{"formula": "Al3PAs2", "sg": "P3m1", "xc": "PBEsol", "direction-averaged hole mass mh (harmonic mean) [mₑ]": 0.338, "modulus of rigidity (Hill average) [GPa]": 40.07, "Young's modulus E in the Hill approximation [GPa]": 102.4, "single-crystal elastic constant C11 [GPa]": 136.0, "single-crystal elastic constant C12 [GPa]": 53.74}
{"formula": "tetragonal yttrium niobate", "sg": "I41/a", "xc": "LDA", "mean atomic volume [Å³/atom]": 11.8, "experiment": "YNbO4 (C2/c): volume = 12.22 Å³/atom (diffraction)"}
{"formula": "NaMgZnBO3Br2", "sg": "R3", "xc": "PBE0", "calculated smallest direct gap [eV]": 6.099, "modulus of rigidity (Hill average) [GPa]": 14.04, "Young's modulus E in the Hill approximation [GPa]": 37.07, "single-crystal elastic constant C11 [GPa]": 87.44, "single-crystal elastic constant C12 [GPa]": 33.47, "single-crystal elastic constant C13 [GPa]": 17.85}
{"formula": "Ba3Mg2Cu2As4", "sg": "P-3m1", "xc": "WC", "mean atomic volume [Å³/atom]": 25.3}
{"formula": "Sr2CaNi3Si6", "sg": "C2/m", "xc": "r2SCAN", "softest optical mode frequency at q = 0 (negative if unstable) [1/cm]": 96.96}
{"formula": "SbCrF6", "sg": "R-3", "xc": "HSE06", "remark": "doubtful: it relaxed to a cell whose proportions differ from the given one's by over 8%", "calculated energy gap [eV]": 4.35}
{"formula": "TiAs2O6Br2", "sg": "P-3", "xc": "SevenNet-0+D3(BJ) (machine-learned potential)", "K0 [GPa]": 47}
{"formula": "BaPdSi2", "sg": "R-3m", "xc": "r2SCAN", "mass per unit volume [g/cm3]": 5.513, "⟨dNN⟩ [angstrom]": 2.711, "a [angstrom]": 4.167, "lattice parameter c [angstrom]": 18.03, "mean bond length between the Pd site and its 6 nearest neighbours [angstrom]": 2.498}
{"formula": "LaNi2Si", "sg": "Pmmn", "xc": "PBEsol", "calculated energy gap [eV]": 0.00}
{"formula": "PdCd3", "sg": "Fmmm", "xc": "TM", "D(E) averaged from about 0.4 eV below to about 0.4 eV above EF [states/eV per atom]": 0.298}
{"formula": "SeOF2", "sg": "P21/m", "xc": "HSE06+D3", "remark": "without LO-TO splitting", "highest optical phonon frequency at Γ [1/cm]": 1050}
{"formula": "Br2ICl", "sg": "C2/m", "xc": "HSE06+D3", "a [angstrom]": 17.10, "cell length b [angstrom]": 7.150, "lattice parameter c [angstrom]": 5.070, "mass per unit volume [g/cm3]": 3.616, "⟨dNN⟩ [angstrom]": 2.503, "conventional unit-cell parameter β [degrees]": 107.3}